* ordered Cd0.5Hg0.5BrI (P-4m2, tetragonal), +3% (001) biaxial strain: PBEsol+D3(BJ) calculated band gap 1.15 eV
* SnSiO4 (Cmmm), on the lattice of TiSiO4: DFT (PBEsol) (remark: without LO-TO splitting) top optical phonon 934 cm⁻¹
* 4H-SiC (P63mc), started as P63mc: DFT-LDA volume 10.1 Å³ per atom [measured: SiC (R3m): volume = 10.33 Å³/atom (diffraction)]
* Fe2NiPt2 (I4mm, tetragonal): revTPSS (remark: doubtful: it includes the strain energy of another functional's geometry) energy of formation -0.07 eV per atom
* Sr2MgWO6 (Fm-3m), at 2 GPa: MACE-MPA-0 (machine-learned potential) volume 12.8 Å³ per atom
* GaGe2SbTe5 (P3m1, trigonal), under biaxial strain of +3% in the (0001) plane, other dimensions fixed: rev-vdW-DF2 (remark: doubtful) density of states within about 0.2 eV of the Fermi level 0.279 states/eV per atom
* ordered Sn0.125Si0.875C (R3m, rhombohedral), under biaxial strain of +3% in the (0001) plane, other dimensions fixed: PET-OMAD-S (machine-learned potential) energy relative to the unstrained cell 30.57 meV/atom, mean in-plane stress, positive in tension 13.80 GPa
* Sn4SSe3 (Pmmm): PET-MAD-S 1.6 (machine-learned potential) volume 26.8 Å³ per atom